Within PET-OMAD, Reuss's bound at 300 K (on a structure that the potential relaxed and DFT didn't), calcite-type AlBO3 is found to have a Reuss bulk modulus at 300 K by a learned potential of 201 GPa. Experimentally, it has a bulk modulus of 207.2 GPa (synchrotron powder XRD in a diamond anvil cell at room temperature).

Within DFT-PBE, orthorhombic Ca2Pt (#58) is found to have a theoretical band gap of 0.00 eV.

Within DFT-PBE, tetragonal Ta2B (#140) is found to have a volume of 13.7 Å³/atom. Experiment gives it a volume of 13.56 Å³/atom (diffraction).

monoclinic MgNb2N4 (#9) was studied in DFT-r2SCAN, where its volume equals 12.4 Å³/atom.